According to GFN1-xTB (tight binding), rock salt titanium nitride (space group Fm-3m) (-3% uniaxial strain along [001]) has an average volume per atom of 9 A^3/atom. When unstrained TiN (Fm-3m) is measured, the volume is 9.51 Å³/atom (diffraction).
At the DFT (PBEsol) level, ordered Sn₀.₅Ge₀.₅ (space group P6₃/mmc) shows an average volume per atom of 24 A^3/atom.
According to DFT (PBE), GaIn₂BiO₆ (space group R3) has an electron effective mass of 0.58 m₀.
According to MACE-MPA-0 (machine-learned potential), RuAl2 (space group I4/mmm) (-1% uniaxial strain along [100]) (remark: without LO-TO splitting) has a top zone-centre optical mode of 420 1/cm.
According to GFN1-xTB (tight binding), anatase (titanium dioxide) (-1% biaxial strain in the (110) plane) has an average volume per atom of 10 A^3/atom. Experiment gives unstrained TiO2 (I41/amd) a volume of 11.17 Å³/atom (diffraction).
According to PET-MAD-S 1.6 (machine-learned potential), TiSiO4 (space group F-43m) has an average volume per atom of 20 A^3/atom.
At the DFT (PBE) level, GaAlSb2 (space group R3m) shows an average volume per atom of 30 A^3/atom.
At the DFT (PBEsol) level, ordered Hf₀.₅Zr₀.₅O₂ (space group P-4m2) (+1.5% biaxial strain in the (001) plane, other dimensions held) (remark: without LO-TO splitting) shows a top zone-centre optical mode of 635 1/cm.
According to MACE-MPA-0 (machine-learned potential), Mn2FeCo (space group Pmm2) has an average volume per atom of 11 A^3/atom.
At the r²SCAN+D3(BJ) level, PbSiAs₂ (space group R3m) shows a unit cell dimension a of 3.886 Å, a lattice parameter c of 26.48 Å, a mass density of 5.540 g/cc and an avg. NN distance rNN of 2.442 Å.
According to HSE06 hybrid DFT, ordered Hf₀.₅Ti₀.₅S₂ (space group Pc) has a computed minimum vertical band gap of 1.496 eV.
According to optB88-vdW, IrPd3GeSi3 (space group Pm) has an average volume per atom of 16 A^3/atom.